First-principles data

Compound & Symmetry & Method & Mean atomic volume [A^3/atom] & observed \\
\hline
Si6As8Se3 & P3m1 & r2SCAN+D4 & 24.2 & - \\
V₂Nb₂TiO₆ & Cmcm & r2SCAN+U & 10.8 & - \\
MgAg₂GeTe₄ & I4̄2m & r2SCAN meta-GGA & 32.0 & - \\
Sn₃Ra & P6₃/mmc & r2SCAN meta-GGA & 34.2 & - \\
VNbBaO₆ & Pmc2₁ & r2SCAN+rVV10 & 13.0 & - \\
AgSbTe₃ & R3m & r2SCAN+D4 & 28.3 & - \\
AlGaCu₂Te₄ & I4̄ & r2SCAN+rVV10 & 27.0 & - \\
La8BiP6S & Fm-3m & r2SCAN meta-GGA & 28.6 & - \\
NaK₂AsSeS₃ & Cm & r2SCAN meta-GGA & 26.8 & - \\
Sn₂InSb & R3m & r2SCAN meta-GGA & 35.4 & - \\
In₃TlS₃ & Pnnm & r2SCAN+rVV10 & 25.6 & - \\
CrTmS₃ & P6₃22 & r2SCAN meta-GGA & 20.8 & - \\
Sb₄Se₅S & R3m & r2SCAN+rVV10 & 26.7 & - \\
Cu₂Se & P2₁/c & r2SCAN+rVV10 & 16.3 & Cu2Se (F-43m): volume 16.60 Å³/atom (diffraction) \\
hexagonal Mn₂P & - & r2SCAN meta-GGA & 12.4 & volume 12.26 Å³/atom (diffraction) \\
Al₃Y₃La₃LiSe₁₄ & P3 & r2SCAN+rVV10 & 24.4 & - \\
AlGaZn & P3m1 & r2SCAN meta-GGA & 15.9 & - \\
Sn₄InSr & Immm & r2SCAN meta-GGA & 29.5 & - \\
Si₃F₁₀ & P1̄ & HSE06 hybrid DFT & 18.7 & - \\
SiSF₈ & R3 & r2SCAN+rVV10 & 14.2 & - \\
SnGaLaSrO₆ & Pc & r2SCAN meta-GGA & 12.6 & - \\
PtZrGe & F4̄3m & r2SCAN meta-GGA & 19.6 & PtZrGe (Pnma): volume 16.91 Å³/atom (295 K, diffraction) \\
Al₃CoO₆ & R3 & r2SCAN+rVV10 & 8.5 & - \\
Li16Hf8WMo7O48 & P1 & r2SCAN+U & 11.3 & - \\
Mg₂Cu₃SbO₆ & R3̄c & r2SCAN meta-GGA & 11.8 & - \\
TiHfN & Cmmm & r2SCAN meta-GGA & 13.8 & - \\
NiBi₂O₄ & P4/ncc & r2SCAN+U & 14.6 & - \\
Nb₉TaO & P4/mmm & r2SCAN meta-GGA & 16.9 & - \\
Ga₂CuO₄ & I4₁/amd & r2SCAN+U & 10.2 & - \\
Ir₂SrO₄ & Pnma & r2SCAN meta-GGA & 11.8 & - \\
ZnNi3O7 & R-3 & r2SCAN+U & 10.0 & - \\
Sn₂AgSbTe₂Se₂ & Cmmm & r2SCAN+rVV10 & 27.6 & - \\